Computed values

- niobium trisulfide-I (P1̄, triclinic), chromium substitutional on niobium (CrNb) (site 1 of 2), 1 in 8: HSEsol theoretical largest energy gap near the Fermi level 1.042 eV, theoretical gap between the highest occupied and lowest unoccupied levels 1.042 eV, total magnetic moment per cell 3 μ_B, largest atomic spin magnetic moment 2.893 μ_B [measured: undoped NbS3 (P-1): band gap = 1.0 eV (photoconduction edge)]
- O₆SbSr₂Tl (R3̄, rhombohedral), lead substitutional on thallium (PbTl), 1 in 4: DFT-LDA theoretical largest energy gap near the Fermi level 0.896 eV, theoretical gap between the highest occupied and lowest unoccupied levels 0.000 eV
- GdKS₂ (R3̄m, rhombohedral): HSE06 hybrid DFT (remark: doubtful: the k-points may have missed a band edge, or a crossing of bands) theoretical largest energy gap near the Fermi level 3.259 eV, theoretical gap between the highest occupied and lowest unoccupied levels 3.259 eV [measured: GdKS2 (R-3m): band gap = 3.76 eV (doped, band edge in photoluminescence excitation)]
- Ge₂Ir₂TaV (Pm, monoclinic), neutral iridium-on-tantalum antisite defect (Ir_Ta) (site 2 of 4), 48-atom cell: r²SCAN+D3(BJ)-ATM theoretical largest energy gap near the Fermi level 0.302 eV, theoretical gap between the highest occupied and lowest unoccupied levels 0.302 eV
- Br₄NaTl₃ (Cmmm, orthorhombic), tellurium substitutional on bromine (TeBr) (next to 2 Na and 4 Tl), 25% Te: HSE06 hybrid DFT theoretical largest energy gap near the Fermi level 1.588 eV, theoretical gap between the highest occupied and lowest unoccupied levels 0.000 eV
- zircon-type ScVO4 (I41/amd), Y substituting for V, 1 in 6: MVS theoretical largest energy gap near the Fermi level 2.703 eV, theoretical gap between the highest occupied and lowest unoccupied levels 2.703 eV [measured: undoped ScVO4 (I41/amd): optical gap = 3.49 eV (77 K, lowest band of the luminescence excitation spectrum)]
- stannite-type CZTS, platinum substitutional on copper (PtCu), 1 in 10: HSE06 hybrid DFT theoretical largest energy gap near the Fermi level 0.619 eV, theoretical gap between the highest occupied and lowest unoccupied levels 0.000 eV
- AgGaSTe (I2₁2₁2₁, orthorhombic), bismuth substitutional on tellurium (BiTe), 1 in 8: r2SCAN meta-GGA theoretical largest energy gap near the Fermi level 0.412 eV, theoretical gap between the highest occupied and lowest unoccupied levels 0.000 eV
- ordered AlP₀.₄Sb₀.₆ (R3m, rhombohedral), neutral antimony monovacancy (VSb) (site 1 of 3), 70-atom cell: r²SCAN+D3(BJ)-ATM (remark: doubtful: the moment doesn't fit the electron count, so bands are partly filled on this k-mesh) theoretical largest energy gap near the Fermi level 0.497 eV, theoretical gap between the highest occupied and lowest unoccupied levels 0.000 eV
- titanium dioxide (I4/m, tetragonal), nitrogen substitutional on oxygen (NO) (2-fold site), 1 in 24: DD-PBE0 theoretical largest energy gap near the Fermi level 2.184 eV, theoretical gap between the highest occupied and lowest unoccupied levels 2.184 eV, total magnetic moment per cell 1 μ_B, largest atomic spin magnetic moment 0.589 μ_B [measured: undoped TiO2 (phase not stated): band gap = 3.03 eV (300 K)]
- beta-magnesium molybdate: B3LYP theoretical largest energy gap near the Fermi level 5.598 eV, theoretical gap between the highest occupied and lowest unoccupied levels 5.598 eV [measured: optical gap = 4.97 eV (the energy at which the edge's Urbach tails converge, from 100 to 500 K, by optical absorption, on a single crystal)]
- VOF2 (Pnn2): HSE06 hybrid DFT (remark: doubtful) theoretical largest energy gap near the Fermi level 3.414 eV
- CuS₇SnY₃ (P6₃, hexagonal), phosphorus substitutional on sulfur (PS) (site 1 of 3), 1 in 14: DFT (PBEsol) theoretical largest energy gap near the Fermi level 1.358 eV, theoretical gap between the highest occupied and lowest unoccupied levels 0.000 eV
- Ag₂MgSiTe₄ (I4̄2m, tetragonal): HSE06 hybrid DFT theoretical largest energy gap near the Fermi level 1.396 eV, theoretical gap between the highest occupied and lowest unoccupied levels 1.396 eV
- cadmium oxide (I4/m, tetragonal), neutral cadmium monovacancy (VCd), 24-atom cell: HSE06 hybrid DFT (remark: doubtful) theoretical largest energy gap near the Fermi level 0.906 eV [measured: undoped CdO (Fm-3m): band gap = 0.8 eV]
- AsNaSSe (Cc, monoclinic), magnesium substitutional on sodium (MgNa), 1 in 8: HSE06 hybrid DFT (remark: doubtful) theoretical largest energy gap near the Fermi level 0.477 eV
- Br₃CsK₂ (P3̄m1, trigonal), neutral cesium-on-potassium antisite defect (CsK), 24-atom cell: evGW0@r²SCAN theoretical largest energy gap near the Fermi level 7.046 eV, theoretical gap between the highest occupied and lowest unoccupied levels 7.046 eV
- tetragonal Na3SbS4 (P-421c): SCAN+rVV10 theoretical largest energy gap near the Fermi level 2.441 eV, theoretical gap between the highest occupied and lowest unoccupied levels 2.441 eV
- CdAlSbSe (R3m), Sn substituting for Sb, 1 in 16: PBEsol+D3(BJ) theoretical largest energy gap near the Fermi level 0.203 eV, theoretical gap between the highest occupied and lowest unoccupied levels 0.000 eV
- epsilon-indium monoselenide, boron substitutional on selenium (BSe) (site 2 of 2), 1 in 16: DD-RSH-CAM theoretical largest energy gap near the Fermi level 0.578 eV, theoretical gap between the highest occupied and lowest unoccupied levels 0.000 eV, total magnetic moment per cell 1 μ_B, largest atomic spin magnetic moment 0.252 μ_B [measured: undoped InSe (P-6m2): band gap = 1.31 eV (4 K, near-band-edge photoluminescence peak)]
- sodium manganese trichloride (R3̄, rhombohedral), neutral sodium monovacancy (VNa), 30-atom cell: DFT (PBEsol) theoretical largest energy gap near the Fermi level 1.687 eV, theoretical gap between the highest occupied and lowest unoccupied levels 0.000 eV
- ordered In₀.₄Ga₀.₆N (Imm2, orthorhombic), neutral gallium-on-indium antisite defect (GaIn), 30-atom cell: HSE06 hybrid DFT theoretical largest energy gap near the Fermi level 1.728 eV, theoretical gap between the highest occupied and lowest unoccupied levels 1.728 eV [measured: In0.4Ga0.6N (alloy, P63mc): band gap = 2.05 eV (film, optical transmission)]
- GdS₂Tl (R3̄m, rhombohedral): DD-r²SCANH theoretical largest energy gap near the Fermi level 2.099 eV, theoretical gap between the highest occupied and lowest unoccupied levels 2.099 eV, largest atomic spin magnetic moment 7.022 μ_B
- ordered ZnS₀.₅Se₀.₂₅Te₀.₂₅ (Pmm2, orthorhombic), neutral selenium monovacancy (VSe), 32-atom cell: HSE06 hybrid DFT theoretical largest energy gap near the Fermi level 2.135 eV, theoretical gap between the highest occupied and lowest unoccupied levels 2.135 eV
- AuF₆Rb (R3̄, rhombohedral): HSE06 hybrid DFT theoretical largest energy gap near the Fermi level 4.564 eV, theoretical gap between the highest occupied and lowest unoccupied levels 4.564 eV
- alpha-As2Te3 (C2/m), B substituting for Te (site 3 of 3), 1 in 18: HSE06+D3(BJ) theoretical largest energy gap near the Fermi level 0.325 eV, theoretical gap between the highest occupied and lowest unoccupied levels 0.000 eV [measured: undoped As2Te3 (monoclinic, C2/m): band gap = 1.0 eV (0 K)]
- lithium gallate (I4̄2d, tetragonal), neutral lithium monovacancy (VLi), 32-atom cell: HSE06 hybrid DFT theoretical largest energy gap near the Fermi level 3.825 eV, theoretical gap between the highest occupied and lowest unoccupied levels 0.000 eV, total magnetic moment per cell 1 μ_B, largest atomic spin magnetic moment 0.243 μ_B [measured: undoped LiGaO2 (Pna21): band gap = 5.2 eV]
- AtCoO₆Pb (P312, trigonal), neutral oxygen monovacancy (VO), 27-atom cell: M06-SX (remark: doubtful) theoretical largest energy gap near the Fermi level 1.311 eV
- In₄S₄Si (Cc, monoclinic), iodine substitutional on sulfur (IS) (site 3 of 4), 1 in 16: HSE06 hybrid DFT theoretical largest energy gap near the Fermi level 0.651 eV, theoretical gap between the highest occupied and lowest unoccupied levels 0.000 eV
- FrPo₂Y (P6₃/mmc, hexagonal), neutral polonium monovacancy (VPo), 32-atom cell: HSE06 hybrid DFT (remark: doubtful: the moment doesn't fit the electron count, so bands are partly filled on this k-mesh) theoretical largest energy gap near the Fermi level 0.552 eV, theoretical gap between the highest occupied and lowest unoccupied levels 0.000 eV, total magnetic moment per cell 1.5 μ_B, largest atomic spin magnetic moment 0.137 μ_B
- Cl₅CoTl₃ (I4/mcm, tetragonal), rubidium substitutional on thallium (RbTl) (8-fold site), 1 in 12: HSE06 hybrid DFT theoretical largest energy gap near the Fermi level 3.861 eV, theoretical gap between the highest occupied and lowest unoccupied levels 3.861 eV, total magnetic moment per cell 12 μ_B, largest atomic spin magnetic moment 2.642 μ_B
- Cu₂HfSe₃ (P2₁/m, monoclinic), neutral selenium monovacancy (VSe) (next to 3 Cu and 1 Hf), 24-atom cell: SCAN0 theoretical largest energy gap near the Fermi level 2.025 eV, theoretical gap between the highest occupied and lowest unoccupied levels 2.025 eV